Calculated properties

compound	space group	system	functional	remark	result	experiment
4H-SnS2	-	-	MGGAC	-	calculated smallest direct gap 2.450 eV	SnS2 (P-3m1): smallest direct gap = 2.88 eV (optical measurement)
ScAgZn6	Cmmm	Cmmm order	SG4	-	density of states within about 0.4 eV of the Fermi level 0.427 states/eV per atom	-
Au2Cu	Fmmm	I4/mmm order	DFT-PBEsol	doubtful: two programs disagree under PBEsol	reflectance at 589 nm 63.44 %; refractive index at 589 nm 1.390; refractive index at 193 nm 1.475	-
In2MgSe2S2	No. 5	-	MACE-MPA-0+D3(BJ) (machine-learned potential)	without LO-TO splitting	highest zone-center phonon 334 cm⁻¹	-
ordered Mg1.5Zn0.5VO4	No. 166	uniaxial [0001] strain of -2.4%	DFT-r2SCAN	-	magnetic moment 0.14 μB per atom	-
SnBa4H10	No. 87	-	DFT-PBEsol	-	formation energy -0.28 eV per atom	-
Sr4N2FI	No. 166	-	DFT-r2SCAN	-	volume 22.8 Å³ per atom	-
ordered GeSSe0.5Te0.5	No. 6	+1.5% equibiaxial strain in (100)	HSE06+D3(BJ)	-	density of states within about 0.2 eV of the Fermi level 0.200 states/eV per atom	-